r²SCAN predicts that monoclinic HfO2 (P21/c) has a lattice constant a of 5.093 Å, a lattice constant b of 5.159 Å, a lattice constant c of 5.269 Å and a β of the conventional cell of 99.48 °. Measurements on it find a = 5.116, b = 5.172, c = 5.295 Å (on the paper's own axes). LDA gives a (112̄0)-oriented surface of V₂CO (R3̄m) (film 4.4 angstroms in thickness) a work function of 4.31 eV. PBE predicts that a (010)-oriented surface of ordered BaSi₁.₅Ge₀.₅ (Imm2) (film 7.1 angstroms in thickness) has a work function of 3.20 eV. LDA gives rutile VO₂ a net moment of 0.32 μB per atom. RPBE predicts that Ti2TaNbNi4Al8 (Fmm2) has an energy of formation of -0.30 eV per atom. EAM (force field) gives Cu3Au-type PdCu₃ a shear modulus (Hill average) of 31.62 GPa, a Young's modulus (Hill average) of 87.39 GPa, an elastic constant C11 of 140.6 GPa, an elastic constant C12 of 114.7 GPa and an elastic constant C44 of 56.52 GPa. HSE06 predicts that Lu₃ScAu₄Sn₄ (P4̄3m) (remark: doubtful: it includes the strain energy of another functional's geometry) has an energy of mixing from ScAuSn and LuAuSn in the F-43m structure of 0.658 meV/atom. LDA gives the (100) surface of Ni2MnGa (I4/mmm) (5.6 Å film) a density of states within about 0.2 eV of the Fermi level of 0.654 states/eV per atom, a spin polarisation near the Fermi level of -28.69 % and a largest spin moment on one atom of 4.188 μB. r²SCAN gives a (010)-oriented surface of HfWO₄ (Cmmm) (film 6.9 angstroms in thickness) a work function of 3.69 eV. PET-OMat-S (machine-learned potential) gives Zn₃InSe₃S (P4/mmm) a bulk modulus of 62 GPa. PET-OMat-S (machine-learned potential) predicts that a Sc dopant on a Zr site in ordered Hf₀.₅Zr₀.₅O₂ (P2₁) (1-in-4 replacement) has a substitution energy of 2.42 eV. TPSS gives a neutral B self-interstitial in alpha-B₂O₃ (P3₁21) (supercell of 45 atoms) a net spin moment of the cell of 1 μB and a largest spin moment on one atom of 0.258 μB. PBE+D3(BJ)+SOC predicts that an Au dopant on a Zn site in Cu₄Zn (I4/m) (25% Au doping) has a density of states within about 0.4 eV of the Fermi level of 0.294 states/eV per atom. PBEsol predicts that V6CoNi (Pm-3) has a volume of 12.1 Å³ per atom. PET-OMat-S (machine-learned potential) gives a Cu dopant on an Ir site in Mn₂IrCoGe₂ (P6̄m2) (1-in-6 replacement) a substitution energy of 0.51 eV. PBEsol gives a (010)-oriented surface of ordered Si₁.₅Ge₀.₅C (Cc) (film 10.1 angstroms in thickness) a work function of 4.83 eV. PET-OMat-S (machine-learned potential) gives Co₂Ni₂PtCuAl₆ (Pmm2) an energy of formation of -0.60 eV per atom. PBEsol predicts that In₂GaAsP₂ (Cc) has a Vickers hardness (empirical estimate) of 5.358 GPa, a longitudinal speed of sound in a polycrystal of 4.814 km/s, a transverse speed of sound in a polycrystal of 2.674 km/s and an elastic Debye temperature of 306.0 K. MACE-MPA-0 (machine-learned potential) gives an In dopant on an Ir site in Ir₂Pd (I4/mmm) (-0.8% biaxial strain in the (001) plane, 1/18 doping) a substitution energy of -0.14 eV. HSE06 predicts that a (100)-oriented surface of ThOSe (P4/nmm) (film 6.0 angstroms in thickness) has an ionization potential of 5.17 eV. TPSS gives NbW₂GeSi₅ (Cm) a density of states within about 0.4 eV of the Fermi level of 0.237 states/eV per atom. PBEsol predicts that the (111) surface of AuCd3 (Pm-3m) (7.4 Å film) has a surface energy of 0.52 J/m². PBE predicts that BeTe (F4̄3m) has a calculated widest gap near the Fermi level of 1.977 eV and a calculated gap between filled and empty levels of 1.977 eV. When it is measured, the band gap is 2.8 eV. r²SCAN gives the (110) surface of CsRb3 (Fm-3m) (16.0 Å film) (remark: doubtful: it includes the strain energy of another functional's geometry) a surface energy of 0.08 J/m².